| crystal | symmetry | system | method | result | experiment |
|---|---|---|---|---|---|
| In₃Al₃P₂As₄ | Cm | - | PBEsol | lattice constant a 13.64 Å; lattice constant b 4.104 Å; lattice constant c 11.62 Å; density 4.443 g/cm³; mean distance to the nearest neighbour 2.474 Å; β of the conventional cell 115.2 ° | - |
| La₂FeCoO₆ | P2₁/c | - | PBE+U | lattice constant a 5.544 Å; lattice constant b 5.587 Å; lattice constant c 9.643 Å; β of the conventional cell 124.6 ° | - |
| Ni3Fe | I4/mmm | -1.2% biaxial strain in the (001) plane | PBEsol | lattice constant a 3.443 Å; lattice constant c 7.066 Å; density 9.197 g/cm³; mean distance to the nearest neighbour 2.434 Å; shortest distance from Ni to its first shell of neighbours 2.434 Å; longest distance from Ni to its first shell of neighbours 2.466 Å | - |
| NaNbO₃ | R3c | ε_[0001] = -0.75%, uniaxial | PBE | lattice constant a 5.550 Å; lattice constant c 13.79 Å; density 4.438 g/cm³; mean distance to the nearest neighbour 2.003 Å; shortest distance from O to its first shell of neighbours 1.893 Å; longest distance from O to its first shell of neighbours 1.893 Å | unstrained NaNbO3 (R3c): a = 5.481, c = 13.685 Å (12 K, neutron powder diffraction); unstrained NaNbO3 (orthorhombic, Pbcm): density = 4.55 g/cm³ |